Computed values

We ran DFT (PBE) on Pd₃Mg₃Sn₂ [Pmm2, orthorhombic] and found that its average DOS within approximately ±0.4 eV of the Fermi level is 0.317 states/eV per atom.
When a 2D sheet of CdBiO₂Cl [P2₁/m, monoclinic] (2-layer) is calculated with PBE+D3, the ionisation energy is 7.02 eV.
When a (001) thin film of FeMoSi₂ (slab thickness of about 9 Å, indexed in the ordered cell, Mo atoms nearest the surface replaced with Ta) is calculated with DFT (PBEsol), the vacuum work function is 3.64 eV.
We ran DFT (PBE) on InGaPSb [R3m, rhombohedral] and found that its formation energy per atom is -0.08 eV per atom.
We ran DFT (PBEsol) on Zn4SiGe3N8 [P1] and found that its electron effective mass is 0.22 m₀.
We ran r2SCAN meta-GGA on L10 NiPt [P4/mmm] and found that its total magnetic moment per atom is 0.62 Bohr magnetons per atom. As measured, NiPt (disordered, Fm-3m) has a saturation moment per atom of 0.25 μB (disordered, vibrating sample magnetometer).
When the Cs₃CoF₆(1 1 0) surface [Fm3̄m, cubic] (film thickness 10.2 Å) is calculated with HSE06 hybrid DFT (remark: not the ground state; doubtful: the run may have ended in a false, metastable or unconverged electronic or spin state), the calculated bandgap energy is 3.09 eV.
We ran AM05 on K₄HgAsP [R3m, rhombohedral] and found that its polycrystalline longitudinal sound velocity is 3.149 km s⁻¹, its polycrystalline transverse sound velocity is 1.742 km s⁻¹ and its Debye temperature from elastic constants is 174.0 K.
When a sheet of Hf2ZrS6 [C2/m] (2 layers) is calculated with SCAN, the ionisation energy is 6.67 eV.
When the rhombohedral lanthanum oxyfluoride(0001) surface (film thickness 13.4 Å) is calculated with PBEsol+D3(BJ), the E_vac − E_CBM is 1.54 eV.
When the CoNiGeSi(0 0 1) surface [P2₁, monoclinic] (film thickness 9.2 Å) is calculated with DFT (PBEsol) (remark: doubtful: it includes the strain energy of another functional's geometry), the surface energy is 1.33 J m⁻².
When a 2D sheet of NiSn₃O₄ is calculated with DFT (PBE) (remark: doubtful: the cell and its end members may not have kept one structure), the alloy formation energy referenced to the corresponding SnO and NiO sheets is -31.48 meV atom⁻¹.
We ran r2SCAN meta-GGA on Pb substituting for In (Pb_In) (site 2 of 3) in Sc₂In₃AlN₆ [Pm, monoclinic] (sublattice concentration 1/6) (remark: doubtful: the moment doesn't fit the electron count, so bands are partly filled on this k-mesh) and found that its total magnetization of the cell is 0.816 Bohr magnetons and its maximum atom-resolved spin moment is 0.167 Bohr magnetons.
When neutral antisite Cd on the Zn sublattice (Cd_Zn) (site 1 of 2) in CdZn₂Te₃ [P3m1, trigonal] (supercell size: 24 atoms) is calculated with DFT (PBE), the calculated widest DOS gap near the Fermi level EF is 0.750 eV and the calculated HOMO-LUMO gap is 0.750 eV.
We ran DFT (PBE) on Pt₄SiGe₃ [Pm, monoclinic] and found that its average DOS within approximately ±0.4 eV of the Fermi level is 0.266 states/eV per atom.
When the potassium hydrogen sulfide(1 1 0) surface [P2₁/m, monoclinic] (film thickness 9.5 Å) is calculated with HSE06 hybrid DFT, the E_vac − E_CBM is 1.13 eV.
When the gamma-TaNO(1 0 0) surface (film thickness 6.2 Å) is calculated with DFT-LDA, the ionisation energy is 7.52 eV.
When the Fe₅Ni(0 1 0) surface [Cmmm, orthorhombic] (film thickness 6.0 Å) is calculated with MEAM (force field), the surface energy is 2.33 J m⁻².
We ran r2SCAN meta-GGA on the RuCo₅(0 0 1) surface [P2/m, monoclinic] (film thickness 6.2 Å) and found that its vacuum work function is 5.10 eV.
When Pb substituting for Ga in ScInGa2O6 [P-3m1] (1 in 6) is calculated with DFT (PBEsol), the lattice constant a is 3.360 Å, the c-axis length is 12.08 Å, the average distance from the dopant site to its 5 nearest neighbors is 2.193 Å and the relative change in mean atomic volume is 4.983 %.
When a neutral N vacancy in Zr2TaC2N [I4/mmm] (30-atom cell, from the pure elements) is calculated with MS2 (remark: doubtful: it includes the strain energy of another functional's geometry), the defect formation energy is 2.16 eV.
When MgCd₃O₄ [Pm3̄m, cubic] is calculated with DFT (PBE) (remark: doubtful: the cell and its end members may not have kept one structure), the mixing energy relative to CdO and MgO in the Fm3̄m structure is 94.89 meV atom⁻¹.
We ran DFT (PBE) on the Ti₄InC₂Sb(112̄0) surface [P6̄m2, hexagonal] (film thickness 8.0 Å) and found that its vacuum work function is 3.76 eV.
We ran MACE-MPA-0 (machine-learned potential) on the Cu2Sb-type manganese aluminum germanide(0 0 1) surface (film thickness 17.5 Å) and found that its surface energy is 1.36 J m⁻².
We ran DFT (PBEsol) on Ba₂Sr₂Hf₃ZrO₁₂ [P4mm, tetragonal] and found that its volume is 14.2 Å^3/atom.
We ran DFT (PBEsol) on the neutral Al vacancy (V_Al) (site 3 of 6) in InAl₆P₇ [Cm, monoclinic] (supercell size: 42 atoms) and found that its mean radial shift ⟨Δr⟩ of the defect's first neighbours (negative if inward) is -0.114 Å and its maximum host-atom displacement is 0.127 Å.
When the lithium fluoride(1 1 0) surface (film thickness 15.6 Å) is calculated with DFT (PBEsol), the calculated bandgap energy is 6.23 eV. In the lab, bulk LiF (Fm-3m) shows a band gap of 13.6 eV (direct).
We ran SevenNet-l3i5+D3(BJ) (machine-learned potential) on As substituting for P in Pd3P2S8 [P-3m1] (1 in 4) and found that its substitution energy E_sub is 1.19 eV.
When zinc-blende CdTe [F-43m] is calculated with MACE-MPA-0 (machine-learned potential), the volume is 36.8 Å^3/atom. Measurements on it find a volume of 34.01 Å³/atom (diffraction).
When Ta₂CSe [Imm2, orthorhombic] is calculated with DFT (PBEsol) (remark: without LO-TO splitting), the highest optical phonon frequency at Γ is 539 1/cm.
When the Mg₅ZnO₆(1 0 0) surface [C2/m, monoclinic] (film thickness 9.0 Å) is calculated with PW91, the ionisation energy is 4.21 eV.
When the cadmium stannate(0 1 0) surface [Pbam, orthorhombic] (film thickness 5.0 Å) is calculated with PBE+D3(BJ) (remark: doubtful: it includes the strain energy of another functional's geometry), the surface energy is 1.15 J m⁻².